Calculated properties

NbZr2Al3N6 (P3m1) was studied in rVV10, where its calculated E_gap equals 0.00 eV. Within TPSS, CsGaOS (Pmm2) (on the lattice of CsGaOSe) is found to have a mean density of states in a window of roughly ±0.2 eV centred on EF of 0.045 states/eV per atom. Within HSE06, silver cobalt oxide (R-3m) (+0.75% [0001] uniaxial strain) is found to have a calculated E_gap of 2.67 eV. SnNbS2 (P63/mmc) was studied in PBEsol (remark: doubtful), where its mean density of states in a window of roughly ±0.2 eV centred on EF equals 0.330 states/eV per atom. Co8RhIr (P3m1) (biaxially strained by -1.5% in the (0001) plane) was studied in PBE, where its unit cell dimension a equals 2.548 Å, its length of lattice vector c equals 20.54 Å, its crystal density equals 11.02 g/cm³, its avg. NN distance rNN equals 2.489 Å, its smallest first-neighbour distance of iridium equals 2.548 Å and its maximum distance from Ir to its first-shell neighbors equals 2.627 Å. In experiments on unstrained MgO (rocksalt, Fm-3m), the highest zone-centre phonon is 396 cm⁻¹ (single crystal, 300 K, infrared spectroscopic ellipsometry). wurtzite MgO (P63mc) (+2% biaxial strain in the (10-10) plane, other dimensions held) was studied in rigid-ion Morse (force field) (remark: without LO-TO splitting), where its highest optical phonon frequency at Γ equals 589 cm-1. Within non-SCC DFTB (tight binding), silica (P1) (biaxially strained by +0.5% in the (001) plane) is found to have an E_strained − E_unstrained of 0.202 meV per atom and a mean in-plane normal stress in the tension-positive convention of 0.431 GPa. Within PBE, Au2AsPO8 (C2) (biaxially strained by +0.5% in the (001) plane) is found to have a unit cell dimension a of 7.918 Å, a b-axis lattice constant of 6.289 Å, a length of lattice vector c of 7.798 Å, a crystal density of 5.426 g/cm³, an avg. NN distance rNN of 1.706 Å and a smallest first-neighbour distance of arsenic of 1.732 Å. TaInCl8 (P2) (biaxially strained by -0.75% in the (010) plane) was studied in PBE+D3(BJ), where its E_strained − E_unstrained equals 0.295 meV per atom and its mean in-plane normal stress in the tension-positive convention equals -0.148 GPa. HfScLa2 (Pmm2) was studied in PET-OMat-S (machine-learned potential), where its Voigt–Reuss–Hill shear modulus equals 22.04 GPa, its Hill-averaged Young's modulus equals 56.00 GPa, its polycrystalline Poisson's ratio ν (Hill average) equals 0.270, its polycrystalline P-wave velocity equals 3.126 km s⁻¹, its transverse elastic wave velocity in the polycrystal equals 1.754 km s⁻¹ and its ΘD (elastic) equals 189.1 K. ordered PtSi0.25Ge0.75 (Pm) (biaxially strained by +1% in the (100) plane) was studied in r²SCAN, where its calculated E_gap equals 0.00 eV. MoAsF (R3m) was studied in PBE+D3(BJ), where its conduction-band effective mass equals 0.85 mₑ. Within GFN1-xTB (tight binding), SbB4As5 (R3m) is found to have a mean atomic volume of 14.8 Å³ per atom. Within r2SCAN+rVV10, BiTiI (P3m1) (at 1 gigapascals) is found to have a mean density of states in a window of roughly ±0.2 eV centred on EF of 1.349 states/eV per atom and a mean Fermi speed of 1.428 10⁵ m/s. A sheet of InTe was studied in PBE, where its E_vac − E_VBM equals 5.41 eV. Within PET-OMat-S (machine-learned potential), gamma-SnF2 (P41212) (+1% biaxial strain in the (001) plane) is found to have an E_strained − E_unstrained of 0.303 meV per atom and a mean in-plane normal stress in the tension-positive convention of 0.245 GPa. MoWS3O (Imm2) was studied in r²SCAN, where its crystal density equals 6.500 g/cm³, its avg. NN distance rNN equals 2.180 Å, its unit cell dimension a equals 6.351 Å, its b-axis lattice constant equals 8.245 Å and its length of lattice vector c equals 7.648 Å. Experiment gives GaTe0.5Se0.5 (alloy, monoclinic, C2/m) a band gap of 1.8 eV (nanostructure, photoluminescence). ordered GaTe0.5Se0.5 (P-6m2) (P-6m2 ordered phase, 35% dissimilar pairs) was studied in PBE0@PBE, where its calculated E_gap equals 1.23 eV. Within PBE+D3(BJ), ordered BiSbS1.5Te1.5 (Cm) is found to have a mean atomic volume of 29.0 Å³ per atom. Pb2TiMnO6 (P4/mmm) was studied in PBE+U, where its mean density of states in a window of roughly ±0.2 eV centred on EF equals 0.225 states/eV per atom, its spin polarization ratio near the Fermi energy equals 55.20 % and its maximum spin magnetic moment on a single atom equals 3.340 μB. Within LDA, bcc silver is found to have a mean density of states in a window of roughly ±0.2 eV centred on EF of 0.271 states/eV per atom and a mean Fermi speed of 13.94 10⁵ m/s. Within GLLB-SC, Mg3F2Br4 (I4/mmm) (biaxially strained by -1.2% in the (001) plane) is found to have a conduction-band effective mass of 0.45 mₑ. BiSb3Se3Te3 (R3m) (-0.8% uniaxial strain along [100]) was studied in PBE+D3 (remark: doubtful: the gap is so narrow that the bands may be inverted), where its conduction-band effective mass equals 0.10 mₑ. Within PBE, titanium arsenide (F-43m) is found to have a crystal density of 4.257 g/cm³, an avg. NN distance rNN of 2.496 Å, a unit cell dimension a of 5.765 Å and a shortest distance between titanium and a neighbouring atom of 2.496 Å.